Simulation summary

Within r2SCAN+rVV10, monoclinic Be3 N5 Re1 Zn1 (Cc) is found to have a V/N of 9.4 Å³ per atom.
Within r2SCAN, hexagonal K1 Sb1 Sn1 (P6_3mc) is found to have a V/N of 36.8 Å³ per atom. When it is measured, the volume is 35.89 Å³/atom (diffraction).